First-principles data

Within HSE06 hybrid DFT, Mg2Pd3Sb in P-3m1 (biaxially strained by +1.2% in the (0001) plane) is found to have a V/N of 16.8 A^3/atom.

Measurements on SiO2 (P3121) at ambient pressure find a volume of 12.56 Å³/atom (diffraction). Within non-SCC DFTB (tight binding), low quartz (SiO2) (at 8 gigapascals) is found to have a V/N of 10.4 A^3/atom.

BaInGa3 in I-4m2 (biaxially strained by +1% in the (001) plane) was studied in rev-vdW-DF2, where its V/N equals 24.7 A^3/atom.

Within DFT (PBEsol), GaAlN2 in R3m (biaxially strained by +1% in the (10-10) plane) is found to have a V/N of 11.1 A^3/atom.

Sr3SeO6 in R-3 was studied in PET-OMat-S+D3(BJ) (machine-learned potential), where its V/N equals 14.0 A^3/atom.

Within DFT (PBEsol), Ba3Sc4O9 in R-3 (biaxially strained by +3% in the (11-20) plane) is found to have a V/N of 14.7 A^3/atom.

Within optB88-vdW, ZnLuGaSe2STe in P1 is found to have a V/N of 27.3 A^3/atom.

Measurements on MgSb2O6 (P42/mnm) find a volume of 10.97 Å³/atom (diffraction). Within r2SCAN meta-GGA, MgSb2O6 in P-31m is found to have a V/N of 11.7 A^3/atom.

In the lab, CsAuSe3 (C2/c) shows a volume of 31.67 Å³/atom (diffraction). Within PET-OMAD-S (machine-learned potential), CsAuSe3 in C2/c is found to have a V/N of 29.8 A^3/atom.

Within HSE06 hybrid DFT, TaSi in Pnma is found to have a V/N of 15.1 A^3/atom.

Within SevenNet-l3i5 (machine-learned potential), NaIBr2 in R-3m is found to have a V/N of 37.9 A^3/atom.

V2Fe in P-3m1 (at 5 gigapascals) was studied in DFT-LDA, where its V/N equals 11.2 A^3/atom.

Cu2MgSnS4 in I-4 was studied in MACE-MPA-0 (machine-learned potential), where its V/N equals 21.1 A^3/atom.

LiCa2BiO in P4/mmm was studied in rMS-RPBEl, where its V/N equals 21.3 A^3/atom.

Within DFT (PBEsol), InSiP in R3m is found to have a V/N of 23.4 A^3/atom.

Within r2SCAN+SOC, HfAuCu4 in F-43m is found to have a V/N of 13.6 A^3/atom.

Within r2SCAN meta-GGA, InGaPSb in Cc is found to have a V/N of 26.9 A^3/atom.

Al2CO in R-3m was studied in BEEF-vdW, where its V/N equals 10.1 A^3/atom.

Ca4PdZn in P4/mmm was studied in SG4, where its V/N equals 28.4 A^3/atom.

Experimentally, unstrained ZnAl2Se4 (I-4) has a volume of 23.58 Å³/atom (diffraction). Within r2SCAN+rVV10, ZnAl2Se4 in P-42m (uniaxial strain ∥ [110]: +0.75%) is found to have a V/N of 23.7 A^3/atom.

Within DFT (PBEsol), SnSiGe2 in P-4m2 is found to have a V/N of 24.6 A^3/atom.

Y3PdMg2 in P4/mmm was studied in DFT (PBEsol), where its V/N equals 24.3 A^3/atom.

SrRu2GeAs in I4mm was studied in DFT-LDA, where its V/N equals 18.3 A^3/atom.

KCuCl2 in R-3m (biaxially strained by +1% in the (0001) plane) was studied in r2SCAN meta-GGA, where its V/N equals 35.8 A^3/atom.

Within HSE06 hybrid DFT, Mn2ZnGaGe2 in Cmcm (remark: doubtful) is found to have a V/N of 17.5 A^3/atom.

Experiment gives AgIn2 (I4/mcm) a volume of 22.17 Å³/atom (diffraction). Within DFT (PBEsol), AgIn2 in Fm-3m is found to have a V/N of 23.6 A^3/atom.

Y3AgZn2 in P-3m1 was studied in HSE12s, where its V/N equals 23.8 A^3/atom.

PN in C2/m was studied in r2SCAN+D3(BJ), where its V/N equals 19.7 A^3/atom.

GaAlP2 in Cm was studied in DFT (PBEsol), where its V/N equals 20.3 A^3/atom.

As measured, PbSnO3 (Fd-3m) has a volume of 15.39 Å³/atom (diffraction). Within optB88-vdW, PbSnO3 in R-3 (remark: doubtful: it relaxed to a cell whose proportions differ from the given one's by over 8%) is found to have a V/N of 16.5 A^3/atom.

Within r2SCAN meta-GGA, Co3Nb2O8 in P-1 is found to have a V/N of 10.9 A^3/atom.

Nb2VAu2 in I4/mmm was studied in LAK, where its V/N equals 17.8 A^3/atom.